Relaxed structures from a DFT study of W on Hf's site in HfO2 (P21/c)

They can include metastable forms and reference structures, such as a clean host or a free molecule. Learned potentials proposed many of the starting structures, and made any amorphous part.

A periodic cell (Hf47O96W, charge -3, atomic moments summing to 0.9 μB), relaxed in r2SCAN with forces of up to 0.14 eV/Å left:
144
Lattice="-4.249 10.3634 -5.2171 -4.249 -10.3634 -5.2171 -6.8419 0 10.4537" pbc="T T T"
W -7.486 0.261 -8.359
O -8.654 -1.403 -7.719
O -6.333 1.628 -7.274
O -6.848 -4.306 -7.031
Hf -10.148 -0.181 -6.742
Hf -7.986 2.299 -6.374
Hf -8.024 -2.83 -6.284
O -6.308 -1.75 -5.999
O -6.393 3.672 -5.865
O -4.657 -8.956 -5.519
O -4.494 -3.923 -5.334
O -9.651 1.266 -5.268
O -4.462 1.281 -5.317
O -4.487 6.439 -5.327
O -9.104 -1.282 -5.083
O -7.233 1.648 -4.503
O -7.283 -3.486 -4.4
O -7.274 6.876 -4.418
Hf -5.542 -7.578 -4.169
Hf -10.686 -2.378 -4.133
Hf -5.566 -2.361 -4.135
Hf -5.57 2.826 -4.147
Hf -5.54 8.031 -4.148
Hf -8.453 -4.984 -3.675
Hf -3.363 -4.954 -3.696
Hf -8.464 0.222 -3.718
Hf -3.364 0.214 -3.709
Hf -8.461 5.391 -3.686
Hf -3.351 5.409 -3.693
O -6.757 -6.077 -3.394
O -11.849 -0.876 -3.414
O -6.763 -0.884 -3.399
O -6.801 4.247 -3.325
O -5.087 -8.97 -2.731
O -10.032 -3.859 -2.713
O -4.928 -3.845 -2.722
O -10.031 1.331 -2.703
O -4.942 1.33 -2.725
O -4.931 6.499 -2.721
O -4.415 -6.493 -2.505
O -9.545 -1.343 -2.487
O -4.453 -1.329 -2.476
O -9.569 3.842 -2.45
O -4.449 3.846 -2.488
O -7.713 -4.32 -1.792
O -2.59 -4.239 -1.842
O -12.822 0.856 -1.822
O -7.719 0.898 -1.827
O -2.639 0.868 -1.821
O -7.717 6.054 -1.793
Hf -5.983 -5.427 -1.522
Hf -11.116 -0.227 -1.513
Hf -6.014 -0.21 -1.52
Hf -6.012 4.949 -1.507
Hf -8.894 -2.821 -1.078
Hf -3.784 -2.801 -1.075
Hf -3.79 2.364 -1.087
Hf -8.873 7.551 -1.065
Hf -8.928 2.367 -1.048
O -7.193 -6.891 -0.785
O -12.264 -1.754 -0.822
O -7.185 -1.72 -0.792
O -2.114 -1.678 -0.784
O -7.212 3.472 -0.756
O -2.131 3.522 -0.808
O -7.159 8.638 -0.792
O -10.455 -3.941 -0.104
O -5.354 -3.923 -0.116
O -10.476 1.228 -0.104
O -5.37 1.255 -0.116
O -10.462 6.422 -0.098
O -5.349 6.423 -0.101
O -9.981 -6.443 0.133
O -4.896 -6.43 0.14
O -9.956 -1.277 0.117
O -4.876 -1.253 0.137
O -4.89 3.917 0.131
O -10.024 3.89 0.174
O -8.156 -8.636 0.815
O -13.267 -3.452 0.828
O -8.147 -3.476 0.817
O -13.351 1.647 0.767
O -8.139 1.684 0.806
O -3.065 1.726 0.793
O -8.154 6.878 0.824
Hf -6.424 -7.559 1.097
Hf -11.533 -2.367 1.105
Hf -6.424 -2.389 1.099
Hf -6.444 2.797 1.1
Hf -11.681 2.731 1.166
Hf -9.322 0.185 1.543
Hf -4.185 0.213 1.545
Hf -9.33 -4.975 1.552
Hf -9.363 5.377 1.556
O -12.652 -0.864 1.743
O -7.629 -6.067 1.847
O -7.588 -0.893 1.824
O -2.485 -0.877 1.826
O -12.749 4.321 1.847
O -7.635 4.291 1.833
O -10.9 -3.854 2.511
O -5.78 -3.862 2.503
O -10.775 1.325 2.478
O -5.77 1.321 2.494
O -10.896 6.536 2.511
O -10.427 -6.531 2.736
O -5.282 -1.353 2.74
O -10.382 -1.334 2.736
O -5.313 3.837 2.74
O -10.404 9.04 2.729
O -10.452 3.845 2.785
O -8.597 -4.31 3.44
O -8.534 0.869 3.43
O -3.466 0.857 3.433
O -8.604 6.04 3.442
Hf -12.152 -0.131 3.61
Hf -11.977 -5.409 3.714
Hf -6.9 -5.43 3.746
Hf -6.851 -0.232 3.705
Hf -12.002 4.975 3.739
Hf -6.885 4.963 3.711
Hf -9.789 -2.774 4.15
Hf -9.759 2.343 4.143
Hf -4.631 2.357 4.137
Hf -9.793 -8.057 4.16
Hf -9.777 7.6 4.168
O -8.037 -1.725 4.428
O -8.041 3.452 4.431
O -8.077 -6.922 4.469
O -6.198 1.247 5.094
O -10.847 -6.413 5.336
O -5.728 -1.27 5.345
O -10.884 9.11 5.314
O -10.838 -1.274 5.384
O -10.823 3.925 5.375
O -9.014 -3.462 6.026
O -8.991 1.699 6.034
Hf -7.311 -2.369 6.325
Hf -7.294 2.803 6.315
Hf -5.07 0.212 6.737
O -8.482 -0.878 7.047
O -8.478 4.307 7.034
O -6.626 1.31 7.671
Hf -7.725 -0.196 8.957

A periodic cell (Hf23O48W, charge -3, atomic moments summing to 0.9 μB), relaxed in r2SCAN with forces of up to 0.36 eV/Å left:
72
Lattice="5.9776 -5.1817 -5.2301 5.9776 5.1817 -5.2301 3.3847 0 10.4407" pbc="T T T"
O 8.409 0.797 -6.986
Hf 10.284 -0.202 -6.77
Hf 7.334 -2.872 -6.275
Hf 7.297 2.381 -6.297
O 9.055 -1.778 -6.023
O 10.798 1.244 -5.277
O 6.179 3.904 -5.182
O 6.262 -1.255 -5.129
O 11.364 -1.292 -5.098
O 8.021 -3.462 -4.376
O 8.024 1.747 -4.402
Hf 9.723 -2.419 -4.147
Hf 9.761 2.826 -4.144
Hf 6.878 0.205 -3.707
Hf 11.977 0.205 -3.724
O 8.608 -0.855 -3.426
W 6.837 -4.82 -3.132
O 4.899 -3.77 -2.684
O 5.307 1.314 -2.739
O 10.415 1.337 -2.718
O 10.887 -1.355 -2.489
O 5.833 -1.318 -2.53
O 5.834 3.759 -2.524
O 2.532 0.832 -1.819
O 7.631 0.883 -1.823
O 12.734 0.854 -1.841
O 8.074 -4.016 -1.73
Hf 4.254 -0.271 -1.541
Hf 9.329 -0.242 -1.518
Hf 14.493 -0.218 -1.532
Hf 6.442 -2.963 -1.228
Hf 6.438 2.353 -1.09
O 3.045 -1.747 -0.817
O 8.14 -1.654 -0.764
O 8.156 3.484 -0.795
O 4.898 1.233 -0.144
O 9.977 1.237 -0.124
O 5.34 -1.263 0.094
O 10.497 -1.276 0.122
O 7.213 -3.539 0.767
O 7.226 1.678 0.777
O 12.276 1.693 0.768
Hf 8.906 -2.412 1.04
Hf 8.918 2.805 1.075
Hf 6.043 0.179 1.487
Hf 11.147 0.193 1.549
O 2.649 -0.857 1.842
O 7.748 -0.92 1.812
O 12.846 -0.905 1.807
O 7.72 4.264 1.815
O 9.589 -3.904 2.434
O 4.552 1.31 2.449
O 9.543 1.318 2.479
O 5.021 -1.36 2.704
O 10.041 -1.394 2.719
O 10.068 3.821 2.684
O 6.812 0.868 3.389
Hf 3.428 -0.263 3.662
Hf 8.501 -0.257 3.687
Hf 5.596 -2.845 4.131
Hf 5.616 2.351 4.119
O 7.275 -1.7 4.411
O 7.265 3.488 4.41
O 9.018 -3.831 4.954
O 4.113 1.236 5.109
O 9.12 1.226 5.096
O 4.517 -1.287 5.327
O 6.388 1.692 6.004
Hf 8.099 -2.43 6.274
Hf 8.092 2.839 6.275
Hf 5.199 0.204 6.726
O 6.889 -0.906 7.014

A periodic cell (Hf23O48W, charge -3, atomic moments summing to 1 μB), relaxed in r2SCAN with forces of up to 0.39 eV/Å left:
72
Lattice="5.9776 -5.1817 -5.2301 5.9776 5.1817 -5.2301 3.3847 0 10.4407" pbc="T T T"
O 8.339 0.777 -6.993
Hf 10.197 -0.178 -6.773
Hf 7.291 -2.834 -6.288
Hf 7.254 2.398 -6.327
O 9.025 -1.762 -6.063
O 10.784 1.262 -5.295
O 6.124 3.82 -5.29
O 6.24 -1.257 -5.15
O 11.343 -1.238 -5.135
O 8.022 -3.367 -4.379
O 7.979 1.792 -4.414
Hf 9.728 -2.363 -4.169
Hf 9.704 2.88 -4.165
Hf 6.837 0.231 -3.73
Hf 11.946 0.254 -3.727
O 8.596 -0.79 -3.475
W 6.728 -4.573 -3.256
O 5.279 1.401 -2.755
O 10.377 1.368 -2.729
O 4.785 -3.706 -2.643
O 10.862 -1.322 -2.519
O 5.781 -1.238 -2.54
O 5.795 3.905 -2.537
O 2.484 0.862 -1.828
O 7.574 0.882 -1.828
O 12.706 0.861 -1.835
O 7.844 -4.253 -1.573
Hf 4.209 -0.222 -1.557
Hf 14.462 -0.224 -1.561
Hf 9.289 -0.211 -1.549
Hf 6.384 -2.896 -1.232
Hf 6.41 2.417 -1.133
O 3.017 -1.736 -0.861
O 8.17 3.431 -0.86
O 8.136 -1.704 -0.846
O 4.861 1.284 -0.16
O 9.94 1.256 -0.142
O 5.294 -1.213 0.067
O 10.448 -1.246 0.094
O 7.143 -3.443 0.819
O 7.162 1.743 0.766
O 12.236 1.725 0.758
Hf 8.86 -2.388 1.028
Hf 8.885 2.823 1.035
Hf 5.995 0.222 1.467
Hf 11.1 0.219 1.519
O 7.728 -0.839 1.744
O 12.802 -0.867 1.776
O 2.638 -0.764 1.781
O 7.702 4.308 1.768
O 9.535 -3.864 2.458
O 4.469 1.35 2.457
O 9.496 1.353 2.458
O 10.047 3.85 2.631
O 9.997 -1.37 2.694
O 4.999 -1.344 2.669
O 6.745 0.875 3.383
Hf 3.398 -0.245 3.639
Hf 8.46 -0.233 3.664
Hf 5.569 -2.821 4.109
Hf 5.562 2.381 4.115
O 7.285 -1.726 4.36
O 7.202 3.515 4.384
O 9.064 -3.932 5.058
O 9.074 1.21 5.083
O 4.05 1.261 5.107
O 4.501 -1.255 5.291
O 6.338 1.737 5.996
Hf 8.079 -2.411 6.276
Hf 8.056 2.883 6.258
Hf 5.16 0.231 6.713
O 6.865 -0.848 6.979

A periodic cell (Hf23O48W, charge -3, net moment 1 μB), relaxed in HSE06 with forces of up to 0.19 eV/Å left:
72
Lattice="5.9776 -5.1817 -5.2301 5.9776 5.1817 -5.2301 3.3847 0 10.4407" pbc="T T T"
O 8.462 0.815 -7.005
Hf 10.236 -0.222 -6.738
Hf 7.309 -2.873 -6.339
Hf 7.309 2.415 -6.312
O 9.028 -1.761 -6.051
O 10.799 1.252 -5.295
O 6.179 3.868 -5.247
O 6.264 -1.261 -5.14
O 11.304 -1.307 -5.109
O 8.031 -3.522 -4.492
O 8.027 1.776 -4.391
Hf 9.712 -2.419 -4.146
Hf 9.792 2.833 -4.146
Hf 12.027 0.234 -3.776
Hf 6.879 0.209 -3.72
O 8.614 -0.845 -3.46
W 7.086 -4.719 -3.165
O 5.336 1.37 -2.752
O 5.183 -3.83 -2.662
O 10.405 1.334 -2.728
O 5.823 -1.316 -2.55
O 10.905 -1.338 -2.519
O 5.844 3.87 -2.51
O 2.539 0.842 -1.86
O 7.597 0.794 -1.792
O 12.702 0.828 -1.834
Hf 4.258 -0.242 -1.562
Hf 9.37 -0.221 -1.551
Hf 14.473 -0.211 -1.555
Hf 6.499 -2.858 -1.105
Hf 6.474 2.382 -1.107
O 7.2 -4.756 -1.042
O 3.09 -1.76 -0.863
O 8.302 3.292 -0.924
O 8.237 -1.792 -0.846
O 4.896 1.239 -0.147
O 10.015 1.226 -0.125
O 10.506 -1.251 0.102
O 5.376 -1.245 0.065
O 12.324 1.711 0.782
O 7.189 1.754 0.792
O 7.119 -3.278 0.977
Hf 8.95 2.809 1.03
Hf 8.925 -2.379 1.076
Hf 6.022 0.204 1.499
Hf 11.162 0.219 1.519
O 2.698 -0.789 1.69
O 7.809 -0.782 1.741
O 7.77 4.333 1.728
O 12.857 -0.887 1.804
O 9.601 -3.875 2.424
O 4.511 1.335 2.467
O 9.586 1.353 2.473
O 10.048 -1.361 2.701
O 4.992 -1.337 2.689
O 10.072 3.854 2.674
O 6.795 0.879 3.39
Hf 3.171 -0.108 3.577
Hf 8.497 -0.221 3.673
Hf 5.579 -2.788 4.102
Hf 5.59 2.363 4.115
O 7.31 -1.711 4.369
O 7.26 3.492 4.388
O 9.028 -3.838 4.944
O 9.135 1.227 5.085
O 4.018 1.266 5.074
O 4.573 -1.31 5.368
O 6.364 1.717 5.984
Hf 8.117 -2.434 6.273
Hf 8.106 2.871 6.262
Hf 5.195 0.19 6.684
O 6.92 -0.882 6.975

A periodic cell (Hf23O48W, charge -4), relaxed in HSE06 with forces of up to 0.11 eV/Å left:
72
Lattice="5.9776 -5.1817 -5.2301 5.9776 5.1817 -5.2301 3.3847 0 10.4407" pbc="T T T"
O 8.418 0.805 -6.979
Hf 10.322 -0.197 -6.745
Hf 7.322 -2.883 -6.312
Hf 7.285 2.383 -6.296
O 9.032 -1.772 -6.004
O 10.783 1.241 -5.229
O 6.147 3.909 -5.188
O 11.321 -1.33 -5.052
O 6.241 -1.243 -5.125
O 7.949 -3.521 -4.479
O 8.001 1.758 -4.401
Hf 9.623 -2.452 -4.102
Hf 9.74 2.841 -4.121
Hf 6.85 0.223 -3.7
Hf 11.95 0.205 -3.727
O 8.565 -0.856 -3.403
W 6.88 -4.822 -3.065
O 5.279 1.319 -2.734
O 10.387 1.353 -2.701
O 4.943 -3.741 -2.608
O 5.829 -1.303 -2.517
O 10.847 -1.335 -2.461
O 5.859 3.758 -2.514
O 8.189 -3.558 -2.041
O 2.523 0.83 -1.852
O 12.711 0.91 -1.88
O 7.617 0.915 -1.843
Hf 4.234 -0.276 -1.539
Hf 9.311 -0.214 -1.498
Hf 14.451 -0.207 -1.534
Hf 6.476 -2.917 -1.191
Hf 6.41 2.35 -1.058
O 3.032 -1.753 -0.821
O 8.149 3.425 -0.759
O 8.076 -1.511 -0.638
O 4.868 1.21 -0.135
O 9.98 1.235 -0.103
O 5.319 -1.28 0.114
O 10.488 -1.275 0.142
O 7.265 -3.597 0.694
O 7.221 1.627 0.781
O 12.294 1.675 0.77
Hf 8.907 -2.393 1.056
Hf 8.898 2.801 1.085
Hf 6.012 0.158 1.515
Hf 11.154 0.202 1.564
O 12.856 -0.896 1.837
O 2.616 -0.814 1.755
O 7.678 4.245 1.834
O 7.68 -0.993 1.905
O 9.587 -3.912 2.415
O 4.578 1.32 2.438
O 9.543 1.31 2.49
O 10.024 -1.38 2.715
O 4.913 -1.327 2.736
O 10.035 3.829 2.704
O 6.821 0.895 3.394
Hf 3.146 -0.135 3.605
Hf 8.479 -0.262 3.711
Hf 5.543 -2.788 4.144
Hf 5.585 2.343 4.114
O 7.217 3.523 4.437
O 7.226 -1.66 4.465
O 8.961 -3.791 4.887
O 9.104 1.241 5.105
O 4.064 1.257 5.095
O 4.491 -1.304 5.377
O 6.37 1.686 5.993
Hf 8.112 -2.448 6.283
Hf 8.077 2.85 6.281
Hf 5.181 0.185 6.698
O 6.881 -0.925 7.026

A periodic cell (Hf23O48W, charge -3, net moment 1 μB), relaxed in DD-RSH-CAM with forces of up to 0.33 eV/Å left:
72
Lattice="5.9776 -5.1817 -5.2301 5.9776 5.1817 -5.2301 3.3847 0 10.4407" pbc="T T T"
O 8.469 0.825 -7.02
Hf 10.236 -0.216 -6.744
Hf 7.317 -2.867 -6.336
Hf 7.313 2.415 -6.313
O 9.026 -1.746 -6.042
O 10.811 1.252 -5.296
O 6.165 3.854 -5.254
O 6.251 -1.262 -5.135
O 11.299 -1.303 -5.105
O 8.043 -3.522 -4.507
O 8.034 1.762 -4.407
Hf 9.708 -2.419 -4.15
Hf 9.789 2.825 -4.149
Hf 12.03 0.234 -3.77
Hf 6.883 0.204 -3.72
O 8.609 -0.853 -3.45
W 7.101 -4.716 -3.16
O 5.345 1.366 -2.757
O 5.191 -3.827 -2.663
O 10.414 1.332 -2.73
O 5.812 -1.31 -2.547
O 10.895 -1.337 -2.513
O 5.833 3.87 -2.502
O 2.544 0.852 -1.871
O 7.605 0.807 -1.806
O 12.709 0.838 -1.843
Hf 4.251 -0.239 -1.562
Hf 9.366 -0.219 -1.553
Hf 14.469 -0.209 -1.553
O 7.209 -4.742 -1.05
Hf 6.5 -2.856 -1.107
Hf 6.474 2.383 -1.108
O 3.084 -1.753 -0.853
O 8.291 3.305 -0.907
O 8.228 -1.78 -0.832
O 4.906 1.239 -0.151
O 10.022 1.229 -0.129
O 10.495 -1.252 0.105
O 5.367 -1.248 0.068
O 7.193 1.742 0.78
O 12.329 1.701 0.771
O 7.126 -3.289 0.964
Hf 8.945 2.804 1.033
Hf 8.923 -2.38 1.076
Hf 6.023 0.201 1.501
Hf 11.166 0.216 1.518
O 2.704 -0.809 1.704
O 7.763 4.324 1.741
O 12.852 -0.894 1.813
O 7.799 -0.795 1.757
O 9.611 -3.874 2.421
O 4.52 1.335 2.462
O 9.595 1.348 2.468
O 10.038 -1.359 2.705
O 4.987 -1.341 2.692
O 10.061 3.855 2.677
O 6.8 0.888 3.38
Hf 3.169 -0.108 3.57
Hf 8.492 -0.219 3.674
Hf 5.584 -2.787 4.105
Hf 5.593 2.365 4.116
O 7.302 -1.702 4.383
O 7.25 3.501 4.401
O 9.035 -3.831 4.935
O 9.144 1.227 5.081
O 4.025 1.267 5.069
O 4.564 -1.313 5.374
O 6.368 1.707 5.971
Hf 8.112 -2.437 6.273
Hf 8.101 2.868 6.264
Hf 5.198 0.188 6.687
O 6.912 -0.891 6.987

A periodic cell (Hf23O48W, charge -4), relaxed in DD-RSH-CAM with forces of up to 0.17 eV/Å left:
72
Lattice="5.9776 -5.1817 -5.2301 5.9776 5.1817 -5.2301 3.3847 0 10.4407" pbc="T T T"
O 8.424 0.817 -6.995
Hf 10.317 -0.189 -6.747
Hf 7.324 -2.88 -6.308
Hf 7.289 2.385 -6.297
O 9.025 -1.76 -5.99
O 10.797 1.244 -5.232
O 6.131 3.893 -5.197
O 11.312 -1.329 -5.051
O 6.227 -1.243 -5.12
O 7.955 -3.52 -4.486
O 8.009 1.746 -4.414
Hf 9.619 -2.452 -4.099
Hf 9.74 2.836 -4.123
Hf 6.853 0.22 -3.698
Hf 11.955 0.204 -3.729
O 8.558 -0.865 -3.389
W 6.885 -4.83 -3.06
O 5.289 1.315 -2.738
O 10.396 1.349 -2.705
O 4.952 -3.738 -2.61
O 5.818 -1.301 -2.516
O 10.838 -1.331 -2.454
O 5.839 3.756 -2.507
O 8.191 -3.568 -2.04
O 2.529 0.842 -1.862
O 7.621 0.923 -1.853
O 12.716 0.918 -1.893
Hf 4.229 -0.272 -1.539
Hf 9.306 -0.212 -1.498
Hf 14.446 -0.206 -1.534
Hf 6.485 -2.914 -1.195
Hf 6.415 2.355 -1.059
O 3.026 -1.744 -0.809
O 8.148 3.429 -0.748
O 8.078 -1.509 -0.631
O 4.878 1.214 -0.141
O 9.988 1.237 -0.108
O 5.308 -1.276 0.119
O 10.478 -1.277 0.147
O 7.269 -3.598 0.686
O 7.225 1.621 0.771
O 12.299 1.665 0.757
Hf 8.903 -2.393 1.058
Hf 8.896 2.798 1.085
Hf 6.014 0.159 1.516
Hf 11.157 0.199 1.562
O 12.851 -0.903 1.846
O 2.622 -0.83 1.775
O 7.675 4.239 1.843
O 7.676 -0.996 1.913
O 9.596 -3.912 2.413
O 4.584 1.322 2.434
O 9.552 1.308 2.485
O 10.014 -1.375 2.719
O 4.911 -1.329 2.738
O 10.024 3.83 2.707
O 6.826 0.903 3.383
Hf 3.15 -0.136 3.607
Hf 8.473 -0.26 3.71
Hf 5.548 -2.787 4.143
Hf 5.587 2.344 4.114
O 7.207 3.531 4.447
O 7.22 -1.652 4.475
O 8.962 -3.783 4.876
O 9.115 1.241 5.101
O 4.073 1.259 5.096
O 4.488 -1.31 5.384
O 6.375 1.676 5.98
Hf 8.103 -2.451 6.281
Hf 8.072 2.845 6.279
Hf 5.183 0.184 6.7
O 6.873 -0.933 7.039
